Task: estimate the DFT (LDA) result for SiTi (Fm-3m) (under biaxial strain of -0.5% in the (001) plane).
Answer: volume 15.4 Å³ per atom

Q: What does PET-OMat-S (machine-learned potential) give for BaHg2P2 (P-3m1) (remark: without LO-TO splitting)?
A: The highest zone-center phonon is 195 cm⁻¹.

Task: estimate the DFT-PBEsol result for ordered Ga0.5Al0.5N (P4/mmm) (under biaxial strain of +0.8% in the (001) plane).
Answer: lattice constant a 2.951 Å, lattice constant c 4.114 Å, density 5.782 g/cm³, mean distance to the nearest neighbour 2.057 Å, shortest distance from N to its first shell of neighbours 2.057 Å and longest distance from N to its first shell of neighbours 2.086 Å

Task: estimate the DFT-PBEsol result for hcp Cu (P63/mmc) (+1.2% biaxial strain in the (11-20) plane).
Answer: lattice constant a 2.540 Å, lattice constant c 4.168 Å, density 9.165 g/cm³, mean distance to the nearest neighbour 2.497 Å, shortest distance from Cu to its first shell of neighbours 2.497 Å and longest distance from Cu to its first shell of neighbours 2.546 Å
When unstrained Cu (Fm-3m) is measured, the density is 8.92 g/cm³ (annealed).

Task: estimate the DFT-PBEsol result for Ta3VO10 (Pm) (at 8 GPa).
Answer: lattice constant a 6.052 Å, lattice constant b 3.679 Å, lattice constant c 7.081 Å, density 7.950 g/cm³, mean distance to the nearest neighbour 1.887 Å and shortest distance from O to its first shell of neighbours 1.825 Å

Q: What does LAK give for CoPt3Si4 (Pm) (under biaxial strain of +1.5% in the (001) plane)?
A: The density of states within about 0.2 eV of the Fermi level is 0.251 states/eV per atom.

Q: What does optB88-vdW give for Ru9Pt (P-6m2) (at 1.5 GPa)?
A: The density of states within about 0.2 eV of the Fermi level is 0.888 states/eV per atom.

Task: estimate the DFT-PBEsol result for a freestanding sheet of MoSSe (+2% in-plane biaxial strain) (remark: without LO-TO splitting).
Answer: highest zone-center phonon 433 cm⁻¹

Task: estimate the DFT-PBEsol result for Li2CdSn (P-6m2).
Answer: density of states within about 0.2 eV of the Fermi level 0.460 states/eV per atom and mean Fermi velocity 8.835 10⁵ m/s

Q: What does DFT (r2SCAN) give for PbGe9 (Imm2) (remark: doubtful)?
A: The density of states within about 0.2 eV of the Fermi level is 0.036 states/eV per atom.

Q: What does rigid-ion Morse (force field) give for Mg2ZnO3 (Immm) (under biaxial strain of +2% in the (010) plane, other dimensions fixed)?
A: The energy relative to the unstrained cell is 8.879 meV/atom and the mean in-plane stress, positive in tension is 7.111 GPa.

Q: What does DFT-PBE give for zinc-blende CdSe (F-43m)?
A: The computed smallest direct gap is 0.486 eV.
Experimentally, it has a band gap of 1.7 eV (sphalerite, 300 K, direct).

Task: estimate the DFT-PBEsol result for Sn2Ge5Se7 (C2/m) (-2% strain applied along the [001] axis).
Answer: volume 22.7 Å³ per atom

Task: estimate the SevenNet-0 (machine-learned potential) result for berlinite (AlPO4) (P3_221).
Answer: volume 13.8 Å³ per atom
In experiments on it, the volume is 12.88 Å³/atom (298 K, diffraction).

Q: What does DFT (r2SCAN) give for Ga2PAs (Pmn21) (-2% biaxial strain in the (001) plane)?
A: The longest distance from Ga to its first shell of neighbours is 2.433 Å and the strain normal to the (001) plane is 1.694 %.

Q: What does DFT (r2SCAN) give for simple cubic Bi (remark: doubtful)?
A: The density of states within about 0.4 eV of the Fermi level is 0.594 states/eV per atom and the energy relative to the R-3m structure is 76.39 meV/atom.

Task: estimate the AM05 result for anti-CdCl2-type Cs2O (under biaxial strain of +2% in the (0001) plane, other dimensions fixed).
Answer: energy relative to the unstrained cell 2.663 meV/atom and mean in-plane stress, positive in tension 0.572 GPa

Q: What does DFT-PBEsol give for ordered AlAs0.25Sb0.75 (R3m)?
A: The lattice constant a is 4.271 Å, the lattice constant c is 41.86 Å, the density is 4.130 g/cm³, the mean distance to the nearest neighbour is 2.585 Å, the shortest distance from Al to its first shell of neighbours is 2.467 Å and the longest distance from Al to its first shell of neighbours is 2.663 Å.

Task: estimate the CHGNet 0.3.0+D3(BJ) (machine-learned potential) result for LiNbO3 (C2/m) (-0.75% biaxial strain in the (010) plane).
Answer: volume 11.8 Å³ per atom
In experiments on unstrained LiNbO3 (R3c), the volume is 10.62 Å³/atom (diffraction).

Task: estimate the DFT (r2SCAN) result for Ti (Im-3m).
Answer: bulk modulus 102 GPa
In experiments on Ti (Im-3m), the bulk modulus is 89.6 GPa (β, adiabatic, just above the transformation temperature to the β-phase).

Q: What does DFT (r2SCAN) give for PtPd3Ge2Si2 (Pm)?
A: The density of states within about 0.2 eV of the Fermi level is 0.235 states/eV per atom.

Task: estimate the WC result for CuMnO2 (C2/m) (remark: not the ground state).
Answer: formation energy -1.26 eV per atom

Q: What does DFT (r2SCAN) give for LaSc2S4I (P4/mmm)?
A: The formation energy is -2.07 eV per atom.

Q: What does GFN1-xTB (tight binding) give for 4H-Si (P6_3/mmc) (under biaxial strain of +3% in the (11-20) plane, other dimensions fixed)?
A: The electron effective mass is 0.39 electron masses.
Experiment gives unstrained Si (Fd-3m) an electron mass of 0.26 mₑ (a conductivity mass).